First-principles data

Crystal, Space group, observed, Method, Remark, Result
NiAs-type CuSn, -, volume 19.33 Å³/atom (diffraction), r2SCAN+SOC, -, atomic volume 18.6 Å3/atom
InTl₂SbS₄, P4̄2c, -, r2SCAN meta-GGA, doubtful: it includes the strain energy of another functional's geometry, total energy with respect to the I4̄2m-ordered phase 0.037 meV atom⁻¹